First-principles data

According to LDA, Al$_3$As$_2$P (P3m1) (+2% (10$\bar{1}$0) biaxial strain, out-of-plane dimension fixed) (remark: doubtful) has an effective mass of electrons of 0.33 mₑ.
According to SCAN, wurtzite BP (P6$_3$mc) (biaxially strained by +0.8% in the (11$\bar{2}$0) plane) has an effective mass of electrons of 0.34 mₑ. Experiment gives unstrained BP (zincblende, F-43m) an electron mass of 0.67 m_e (300 K).
According to r2SCAN, rock-salt OZn has an effective mass of electrons of 0.21 mₑ. Experiment gives OZn (P63mc) an electron mass of 0.24 mₑ.
According to PBEsol, O3-lithium cobalt oxide (at 10 GPa) has an effective mass of electrons of 1.58 mₑ.
At the GLLB-SC level, rutile O$_2$Sn (external pressure of 6 GPa) shows an effective mass of electrons of 0.26 mₑ. In the lab, O2Sn (P42/mnm) at ambient pressure shows an electron mass of 0.3 m_e (density-of-states).
According to GLLB-SC, zinc-blende InP (F-43m) (-0.75% uniaxial strain along [001]) has an effective mass of electrons of 0.08 mₑ. Experimentally, unstrained InP (F-43m) has an electron mass of 0.077 m_e (conductivity).
At the MS2 level, Al$_4$As$_3$Sb (I$\bar{4}$2m) (remark: doubtful) shows an effective mass of electrons of 0.26 mₑ.
At the r2SCAN level, Cu$_2$LaO$_4$Y (P2/m) shows an effective mass of electrons of 0.67 mₑ.
According to PBEsol, IK$_3$O (Pm$\bar{3}$m) (external pressure of 2 GPa) has an effective mass of electrons of 0.31 mₑ.
According to PBEsol+D3(BJ), perovskite KMgF3 (Pm-3m) (at 6 GPa) has an effective mass of electrons of 0.51 mₑ.
According to PW91, rock-salt SSr (Fm$\bar{3}$m) (biaxially strained by +1.2% in the (001) plane) (remark: doubtful) has an effective mass of electrons of 0.41 mₑ.
According to optB88-vdW, MgO$_2$Zn (P$\bar{6}$m2) (biaxially strained by -3% in the (0001) plane) has an effective mass of electrons of 0.25 mₑ.
According to PBE+D3, B2PSb (R3m) (+1.5% uniaxial strain along [0001]) (remark: doubtful: the gap is so narrow that the bands may be inverted) has an effective mass of electrons of 0.31 mₑ.
According to PBEsol, GeNNaO (R3m) has an effective mass of electrons of 0.29 mₑ.
According to PBE, antifluorite Li2Te (Fm-3m) has an effective mass of electrons of 0.35 mₑ.
At the r2SCAN level, defect chalcopyrite CdIn$_2$Se$_4$ shows an effective mass of electrons of 0.14 mₑ. Experiment gives CdIn2Se4 (phase not stated) an electron mass of 0.15 m_e (approximate, thermoelectric power).
At the PBEsol+D3 level, antifluorite Rb$_2$Te (Fm$\bar{3}$m) shows an effective mass of electrons of 0.28 mₑ.
According to GLLB-SC, AlGeHSr (P3m1) (biaxially strained by -1% in the (0001) plane) has an effective mass of electrons of 0.26 mₑ.
According to PBEsol, MgAl2O4 spinel (Fd-3m) (-1% uniaxial strain along [001]) has an effective mass of electrons of 0.37 mₑ.
At the PBE+D3 level, Na3As-type Li$_3$P (biaxially strained by +1.5% in the (11$\bar{2}$0) plane) shows an effective mass of electrons of 0.30 mₑ.
According to PW91, MgZnSSe (Pmm2) (+2.4% biaxial strain in the (010) plane, other dimensions held) has an effective mass of electrons of 0.17 mₑ.
At the rSCAN level, zinc-blende CdSe (uniaxial strain ∥ [001]: -1.6%) shows an effective mass of electrons of 0.09 mₑ. Measurements on CdSe (F-43m) find an electron mass of 0.119 m_e (film, doped, 10.5 nm, 4.2 K, cyclotron resonance).
According to PBEsol, c-AsB has an effective mass of electrons of 0.29 mₑ.
At the PBEsol level, wurtzite SeZn (external pressure of 1 GPa) shows an effective mass of electrons of 0.10 mₑ. As measured, SeZn (phase not stated) at ambient pressure has an electron mass of 0.16 m_e (4.2 K, photoluminescence).
According to PBEsol, Li$_3$NaO$_2$ (Pn$\bar{3}$m) has an effective mass of electrons of 0.54 mₑ.
At the mBJ level, NaNCO (R3m) (+1.5% biaxial strain in the (0001) plane, other dimensions held) shows an effective mass of electrons of 0.71 mₑ.
According to PBEsol, Al$_2$C$_2$Ca (P$\bar{3}$m1) has an effective mass of electrons of 0.38 mₑ.
At the r2SCAN level, rock-salt ClNa shows an effective mass of electrons of 0.40 mₑ.
According to GFN1-xTB (tight binding), zinc-blende CSi (uniaxial strain ∥ [001]: -1%) has an effective mass of electrons of 0.43 mₑ. Experiment gives unstrained CSi (zincblende, F-43m) an electron mass of 0.31 m_e.
At the PBEsol level, ordered Rb0.75K0.25F (Pm-3m) shows an effective mass of electrons of 0.48 mₑ.
At the PBEsol level, Ca$_3$MgS$_4$ (Pm$\bar{3}$m) shows an effective mass of electrons of 0.25 mₑ.
According to LDA, CdPbSe2 (P-4m2) has an effective mass of electrons of 0.28 mₑ.